Computed values

In experiments on PbBiO2Cl (Cmcm), the optical gap is 2.45 eV (at an unstated temperature, by diffuse reflectance, on a powder). Within GLLB-SC, PbBiO2Cl (Cmcm, No. 63) (at the r²SCAN equilibrium geometry) is found to have a calculated smallest direct gap of 3.85 eV.
Within LDA, thortveitite-type Mn2P2O7 is found to have a calculated smallest direct gap of 1.95 eV.